Task: estimate the GGA-PBE result for Ta5C6 (space group P63/mcm, #193) (constrained to the Ta5N6 lattice).
Answer: mean distance to the closest neighbouring atom 2.163 Å and avg. NN distance at the C site (5 neighbors) 2.174 Å

Task: estimate the PET-OMat-S (machine-learned potential) result for B6N5P (space group R3, #146) (-1.2% isotropic strain within the (0001) plane).
Answer: atomic volume 6.7 Å³/atom

Task: estimate the AM05 result for CaMnSSe (space group Cm, #8) (+1.6% uniaxial deformation along [100], cell otherwise fixed).
Answer: maximum local spin moment 4.258 μB

Q: What does rev-vdW-DF2 give for ZnS (space group P6222, #180)?
A: The G_Hill is 39.73 GPa, the VRH Young's modulus is 102.3 GPa, the Poisson's ratio (Voigt–Reuss–Hill average) is 0.287, the longitudinal wave speed c_L in a polycrystal is 5.426 km s⁻¹, the polycrystalline transverse sound velocity is 2.966 km s⁻¹ and the elastic Debye temperature θ_D is 376.4 K.
In experiments on ZnS (F-43m), the transverse speed of sound is 2.78 km/s (from the shear modulus and density). In experiments on ZnS (cubic, F-43m), the shear modulus is 31.5 GPa and the Debye temperature is 330 K. In experiments on ZnS (phase not stated), the Young's modulus is 74.5 GPa. In experiments on ZnS (sphalerite, F-43m), the Poisson's ratio is 0.29 (CVD material) and the longitudinal speed of sound is 5.36 km/s.

Task: estimate the GGA-PBE result for Ga6AlInP8 (space group Pm) (-0.8% uniaxial strain along [010]).
Answer: harmonic average of the effective mass of holes over crystal directions 0.227 mₑ, energy difference ΔE with respect to the unstrained lattice 0.568 meV atom⁻¹ and axial stress under uniaxial loading (tensile positive) -0.988 GPa

Task: estimate the PBE+D3(BJ) result for SnGeS4 (space group P3m1).
Answer: harmonic average of the effective mass of holes over crystal directions 0.936 mₑ

Q: What does GFN1-xTB (tight binding) give for SnSi2Ge3 (space group Cc, #9) ((001) plane strained biaxially by +1.5%, remaining dimensions unchanged)?
A: The energy difference ΔE with respect to the unstrained lattice is 5.870 meV atom⁻¹ and the ⟨σ_∥⟩ (tension positive) is 2.466 GPa.

Q: What does LDA give for MnPS3 (space group C2/m) (-0.75% uniaxial strain along [010])?
A: The electron effective mass m* is 1.43 mₑ.

Task: estimate the GGA-PBEsol result for FeBiBr (space group Pmn21, #31).
Answer: magnetization M 0.72 μB per atom

Q: What does PET-OMat-S (machine-learned potential) give for RuCoNiSi6 (space group Imm2, #44) (+1% isotropic strain within the (001) plane)?
A: The atomic volume is 13.9 Å³/atom.

Task: estimate the PBE+D3 result for Mg5ZnO6 (space group C2/m, #12) (-2.4% isotropic strain within the (001) plane).
Answer: calculated bandgap 3.97 eV

Task: estimate the GGA-PBE result for Lu4HfO4Se4 (space group C2/m).
Answer: calculated direct gap E_g,dir 1.001 eV

Task: estimate the PBE0@PBE result for Cd3Br4Cl2 (space group P-1) (-3.6% biaxial strain in the (100) plane).
Answer: calculated bandgap 4.93 eV

Task: estimate the GGA-PBE result for ZrTa2N3 (space group C2/m, #12) (P = 5 GPa).
Answer: atomic volume 11.0 Å³/atom

Task: estimate the GGA-PBEsol result for Lu2GaAlO6 (space group Cm).
Answer: atomic volume 11.5 Å³/atom

Q: What does PET-OMat-S+D3(BJ) (machine-learned potential) give for GaB3N3P (space group Pmm2, #25) (remark: without LO-TO splitting)?
A: The highest phonon wavenumber at q = 0 (without LO–TO splitting) is 1272 cm^-1.

Q: What does GGA-PBEsol give for Mg3ZnO4 (space group Pmmm, #47) ([100] axis strained uniaxially by -2%)?
A: The static k value is 12.3.

Q: What does CHGNet 0.3.0 (machine-learned potential) give for SiGe (space group Cm, #8) ([010] axis strained uniaxially by +2.4%)?
A: The energy difference ΔE with respect to the unstrained lattice is 1.149 meV atom⁻¹ and the axial stress under uniaxial loading (tensile positive) is 0.652 GPa.

Q: What does r²SCAN give for ZnCdCuO3 (space group P4mm, #99)?
A: The N(E) within ~0.4 eV of E_F is 0.272 states/eV per atom, the DOS spin polarization near E_F is -6.06 % and the maximum local spin moment is 0.282 μB.

Q: What does PBE+D4 give for In2NSb (space group R3m, #160) (remark: doubtful: it includes the strain energy of another functional's geometry)?
A: The ΔH_f is 0.16 eV/atom.

Task: estimate the PET-OMat-S (machine-learned potential) result for BaMn2As2 (space group I4/mmm, #139) (P = 20 GPa).
Answer: atomic volume 17.0 Å³/atom

Task: estimate the PBEsol0 result for In3GaN4 (space group Pm, #6) (under +2.4% shear between [010] and [100]).
Answer: calculated direct gap E_g,dir 1.681 eV

Task: estimate the MEAM (force field) result for Fe3Ni2 (space group C2/m, #12) ([001] axis strained uniaxially by -1.5%).
Answer: atomic volume 11.5 Å³/atom

Task: estimate the r2SCAN+D3(BJ)-ATM result for AsGaSe2Te (space group R3m, #160).
Answer: atomic volume 24.1 Å³/atom

Task: estimate the PET-OMat-S (machine-learned potential) result for GaIn6P7 (space group R3m) (-2.4% biaxial strain in the (0001) plane).
Answer: energy difference ΔE with respect to the unstrained lattice 12.39 meV atom⁻¹ and ⟨σ_∥⟩ (tension positive) -3.356 GPa

Task: estimate the HSE06@PBE result for K2ReCl3Br3 (space group R3m) (+4.5% shear strain between [0001] and [1-100]).
Answer: magnetization M 0.33 μB per atom

Task: estimate the GFN1-xTB (tight binding) result for Al3PAs2 (space group Imm2, #44).
Answer: lowest zone-centre optic mode frequency (negative when imaginary) 67.65 cm^-1

Q: What does GGA-PBE give for Hf6Co7Ga8Al8 (space group Fm-3m, #225)?
A: The magnetization M is 0.00 μB per atom.

Q: What does HSE06@PBE give for GeSb2O6 (space group P-31m, #162)?
A: The calculated bandgap is 2.53 eV.

Q: What does GGA-PBE give for Cd2SeSO8 (space group Pm) (-1% biaxial strain in the (001) plane)?
A: The unit cell dimension a is 4.942 Å, the b lattice parameter is 6.545 Å, the lattice parameter c is 5.064 Å, the crystallographic density D_x is 4.705 g cm⁻³, the mean distance to the closest neighbouring atom is 1.697 Å and the minimum first-shell coordination distance d_min of O is 1.472 Å.

Task: estimate the rSCAN result for YNbO4 (space group P-4m2, #115) (remark: doubtful).
Answer: harmonic average of the effective mass of holes over crystal directions 1.390 mₑ

Q: What does HSE06@PBE give for Sn3GeSi2N8 (space group Pm, #6) (+1.5% isotropic strain within the (001) plane)?
A: The calculated bandgap is 2.63 eV.